Formula, Symmetry, Functional, Remark, Bulk modulus divided by modulus of rigidity, Longitudinal sound velocity vL [km/s], Transverse sound velocity [km/s], Average speed of sound [km/s], Debye temperature θD [K], Minimum lattice contribution to the thermal conductivity [W/m·K], measured
orthorhombic TmFe4Si2, "Pnnm, #58", r2SCAN meta-GGA, "metallic, and in good metals electrons carry most of the heat", 1.87, 5.69, 3.18, 3.54, 438, 1.2, -
triclinic C18H32Cl2N12O4Zn, "P-1, #2", r2SCAN+rVV10, -, 3.30, 3.41, 1.58, 1.78, 250, 0.81, -
tetragonal URhIn5, "P4/mmm, #123", r2SCAN meta-GGA, "metallic, and in good metals electrons carry most of the heat", 1.80, 3.93, 2.22, 2.47, 258, 0.57, "Debye temperature = 187 K (tetragonal HoCoGa5-type, single crystal, calorimetric, low-temperature specific heat)"
CuAg4Au4, I4/mmm, r2SCAN meta-GGA, "metallic, and in good metals electrons carry most of the heat", 4.51, 3.45, 1.43, 1.62, 188, 0.54, -
rock-salt terbium monobismuthide, -, r2SCAN+rVV10, "metallic, and in good metals electrons carry most of the heat", 1.62, 3.39, 1.97, 2.19, 207, 0.41, -
hexagonal La4Zn3Si5, "P-6m2, #187", r2SCAN meta-GGA, "metallic, and in good metals electrons carry most of the heat", 1.40, 5.37, 3.25, 3.59, 380, 0.83, -
monoclinic CaMg3In2, "C2/m, #12", r2SCAN meta-GGA, "metallic, and in good metals electrons carry most of the heat", 1.80, 4.24, 2.40, 2.67, 271, 0.59, -
V6CrRh, Cmmm, r2SCAN meta-GGA, "metallic, and in good metals electrons carry most of the heat", 2.71, 6.02, 3.00, 3.36, 426, 1.2, -
orthorhombic Cu2GeSiTe4, "Fmm2, #42", r2SCAN+rVV10, -, 2.50, 3.47, 1.77, 1.99, 197, 0.43, -
tetragonal MnFe3N4, "I-42m, #121", r2SCAN meta-GGA, "metallic, and in good metals electrons carry most of the heat", 3.01, 6.57, 3.15, 3.54, 476, 1.5, -
tetragonal HfMoCu, "P4/nmm, #129", r2SCAN meta-GGA, "metallic, and in good metals electrons carry most of the heat", 2.16, 4.95, 2.65, 2.96, 349, 0.89, -
tetragonal Ca2Ni4InAs3, "P-4m2, #115", r2SCAN meta-GGA, "metallic, and in good metals electrons carry most of the heat", 2.52, 4.96, 2.53, 2.83, 329, 0.85, -
Sc2Ag3Sn3, Pmmm, r2SCAN meta-GGA, "metallic, and in good metals electrons carry most of the heat", 2.52, 4.01, 2.04, 2.29, 249, 0.60, -
monoclinic ZrF4·3H2O, "P21/c, #14", r2SCAN+rVV10, -, 2.36, 4.21, 2.19, 2.45, 349, 1.1, -
rhombohedral Y8Ge3AsTe4, "R-3m, #166", r2SCAN+rVV10, "metallic, and in good metals electrons carry most of the heat", 1.49, 4.76, 2.83, 3.14, 310, 0.64, -
tetragonal Gd3Al2, "P42/mnm, #136", r2SCAN meta-GGA, "metallic, and in good metals electrons carry most of the heat", 1.54, 4.10, 2.42, 2.68, 268, 0.56, -
orthorhombic CrPt6Cu5, "Immm, #71", r2SCAN meta-GGA, "metallic, and in good metals electrons carry most of the heat", 2.87, 4.46, 2.17, 2.44, 305, 0.86, -
monoclinic Ba2AgAu2, "C2/m, #12", r2SCAN meta-GGA, "metallic, and in good metals electrons carry most of the heat", 2.35, 2.55, 1.33, 1.49, 141, 0.29, -
tetragonal Ti2CuH2, "I4/mmm, #139", r2SCAN meta-GGA, "metallic, and in good metals electrons carry most of the heat", 4.37, 5.93, 2.48, 2.81, 388, 1.3, -
hexagonal BaRh3Zn2, "P6/mmm, #191", r2SCAN meta-GGA, "metallic, and in good metals electrons carry most of the heat", 2.37, 4.58, 2.38, 2.67, 303, 0.76, -
C15H13MnNO5, P-1, r2SCAN+rVV10, -, 2.06, 4.80, 2.61, 2.91, 404, 1.2, -
Sr3Zn4, Immm, r2SCAN meta-GGA, "metallic, and in good metals electrons carry most of the heat", 2.86, 3.15, 1.54, 1.73, 168, 0.37, -
3R β-cuprous thiocyanate, "R3m, #160", r2SCAN meta-GGA, -, 3.22, 5.01, 2.35, 2.64, 306, 0.82, -
rhombohedral Sm2Co5Ga2, "R-3m, #166", r2SCAN meta-GGA, "metallic, and in good metals electrons carry most of the heat", 2.29, 4.56, 2.39, 2.68, 321, 0.84, -